## Rb2MnI6 (space group P-3m1)
DFT-PBE results
largest atomic moment: 3.23 μB
magnetisation: 0.00 T
lead of parallel spins over the best other order: -9 meV per magnetic atom

## orthorhombic B4 Co1 Mn1 (space group Pbam)
DFT-r2SCAN results
largest atomic moment: 3.84 μB
magnetisation: 0.00 T
size of the spin polarisation at Fermi level: 0.0 %
lead of parallel spins over the best other order: -117.6 meV per magnetic atom

## MnNi2 (space group I4/mmm)
r²SCAN+rVV10 results
largest atomic moment: 3.49 μB
magnetisation: 0.00 T
size of the spin polarisation at Fermi level: 0.0 %
lead of parallel spins over the best other order: -42.8 meV per magnetic atom

## rhombohedral Cr1 F6 Ni1 (space group R$\bar{3}$)
DFT-r2SCAN results
largest atomic moment: 1.79 μB
magnetisation: 0.00 T
lead of parallel spins over the best other order: -44 meV per magnetic atom

## tetragonal Cs2 Cu1 F6 Mn1 (space group I4/mmm)
r²SCAN+rVV10 results
remark: the magnetic order is undecided
largest atomic moment: 3.91 μB
magnetisation: 0.29 T
lead of parallel spins over the best other order: 0.0 meV per magnetic atom

## monoclinic Ba2 Cs3 Ni1 Rb4 (space group C2/m)
DFT-r2SCAN results
largest atomic moment: 0.31 μB
magnetisation: 0.00 T
size of the spin polarisation at Fermi level: 1 %
lead of parallel spins over the best other order: 3 meV per magnetic atom

## triclinic manganese(II) oxide (space group P$\bar{1}$)
DFT-r2SCAN results
largest atomic moment: 3.82 μB
lead of parallel spins over the best other order: -188 meV per magnetic atom
experimental value: MnO (Fm-3m): ordered moment = 4.892 μB (for Mn, bulk)

## NbMnBe (space group Imma)
DFT-r2SCAN results
largest atomic moment: 2.73 μB
magnetisation: 0.00 T
size of the spin polarisation at Fermi level: 0.0 %
lead of parallel spins over the best other order: -259 meV per magnetic atom

## K2Cr3As3 (space group Pm)
DFT-r2SCAN results
largest atomic moment: 2.98 μB
magnetisation: 0.00 T
size of the spin polarisation at Fermi level: 3 %

## rhombohedral F3 Li1 V1 (space group R3c)
r²SCAN+U results
largest atomic moment: 2.28 μB
magnetisation: 0.64 T
lead of parallel spins over the best other order: 1 meV per magnetic atom

## rhombohedral Na1 Se2 V1 (space group R$\bar{3}$m)
DFT-r2SCAN results
largest atomic moment: 1.87 μB
magnetisation: 0.28 T
lead of parallel spins over the best other order: 3 meV per magnetic atom

## cubic Cl6 Cs2 Fe1 (space group Fm$\bar{3}$m)
r²SCAN+U results
largest atomic moment: 3.79 μB
magnetisation: 0.17 T
size of the spin polarisation at Fermi level: 99 %
lead of parallel spins over the best other order: 12 meV per magnetic atom

## triclinic Ni(UO$_{2}$)$_{2}$(PO$_{4}$)$_{2}$·12H$_{2}$O (space group P$\bar{1}$)
r²SCAN+rVV10 results
remark: the magnetic order is undecided
largest atomic moment: 1.70 μB
magnetisation: 0.05 T

## CsMo2F7 (space group P4/mmm)
DFT-r2SCAN results
largest atomic moment: 1.62 μB
magnetisation: 0.00 T
lead of parallel spins over the best other order: -128 meV per magnetic atom

## La2MgTiAl2 (space group C2/m)
DFT-r2SCAN results
largest atomic moment: 1.34 μB
magnetisation: 0.00 T
size of the spin polarisation at Fermi level: 0.0 %
lead of parallel spins over the best other order: -48 meV per magnetic atom

## tetragonal Co1 Fe3 Li4 O8 (space group P$\bar{4}$m2)
r²SCAN+U results
largest atomic moment: 3.96 μB
magnetisation: 0.00 T
lead of parallel spins over the best other order: -105 meV per magnetic atom

## CrThI4Br2 (space group C2/c)
r²SCAN+U results
remark: the magnetic order is undecided
largest atomic moment: 3.76 μB
magnetisation: 0.14 T
lead of parallel spins over the best other order: 0.0 meV per magnetic atom

## rhombohedral Ce1 Lu2 O6 W1 (space group R3)
DFT-r2SCAN results
largest atomic moment: 1.30 μB
magnetisation: 0.00 T
lead of parallel spins over the best other order: -6 meV per magnetic atom

## hexagonal MnNiGa (space group P63/mmc)
DFT-PBE results
largest atomic moment: 3.02 μB
magnetisation: 0.99 T
size of the spin polarisation at Fermi level: 37 %
lead of parallel spins over the best other order: 14 meV per magnetic atom

## monoclinic Cl4 Li1 Mo1 (space group P2/c)
r²SCAN+rVV10 results
largest atomic moment: 1.97 μB
magnetisation: 0.00 T
lead of parallel spins over the best other order: -21 meV per magnetic atom

## monoclinic B1 Ni1 O3 (space group C2/c)
r²SCAN+rVV10 results
remark: the magnetic order is undecided
largest atomic moment: 1.08 μB
magnetisation: 0.30 T
size of the spin polarisation at Fermi level: 100 %
lead of parallel spins over the best other order: 1 meV per magnetic atom

## KMnFeSe3 (space group C2221)
DFT-r2SCAN results
largest atomic moment: 3.78 μB
magnetisation: 0.00 T
lead of parallel spins over the best other order: -488 meV per magnetic atom

## triclinic Cl2 Nb1 O4 U1 (space group P$\bar{1}$)
r²SCAN+rVV10 results
largest atomic moment: 0.81 μB
magnetisation: 0.00 T
lead of parallel spins over the best other order: -1 meV per magnetic atom

## orthorhombic O7 P2 V1 (space group Ama2)
DFT-PBE results
largest atomic moment: 0.83 μB
magnetisation: 0.11 T
lead of parallel spins over the best other order: 0.0 meV per magnetic atom

## cubic Cr4 Ga1 Se8 (space group F$\bar{4}$3m)
DFT-r2SCAN results
largest atomic moment: 2.85 μB
magnetisation: 0.45 T
size of the spin polarisation at Fermi level: 100 %
lead of parallel spins over the best other order: 24 meV per magnetic atom

## trigonal I6 Mn1 Zr1 (space group P$\bar{3}$1c)
r²SCAN+U+rVV10 results
largest atomic moment: 4.61 μB
magnetisation: 0.00 T
lead of parallel spins over the best other order: -1 meV per magnetic atom

## orthorhombic Cu13 Se16 Ti5 (space group Pmm2)
r²SCAN+rVV10 results
remark: the magnetic order is undecided
largest atomic moment: 0.65 μB
magnetisation: 0.02 T
lead of parallel spins over the best other order: 0.0 meV per magnetic atom

## tetragonal Cr1 Ge1 O4 (space group I4$_{1}$md)
r²SCAN+U results
largest atomic moment: 1.84 μB
magnetisation: 0.41 T
size of the spin polarisation at Fermi level: 100 %
lead of parallel spins over the best other order: 30 meV per magnetic atom

## LaAlI (space group P-3m1)
r²SCAN+rVV10 results
largest atomic moment: 0.06 μB
magnetisation: 0.02 T
size of the spin polarisation at Fermi level: 18 %

## spinel MgV2O4 (space group Fd-3m)
DFT-PBE results
largest atomic moment: 1.35 μB
magnetisation: 0.00 T
lead of parallel spins over the best other order: -60 meV per magnetic atom
experimental value: ordered moment = 0.47 μB (for V, the component along c, at a low temperature, by neutron diffraction, on a single crystal)

## tetragonal Co2 Li1 Se2 (space group I4/mmm)
DFT-r2SCAN results
largest atomic moment: 2.17 μB
magnetisation: 0.00 T
size of the spin polarisation at Fermi level: 0.0 %
lead of parallel spins over the best other order: -14 meV per magnetic atom

## trigonal Co1 Cu1 F6 (space group P$\bar{3}$1c)
r²SCAN+U results
largest atomic moment: 3.07 μB
magnetisation: 0.26 T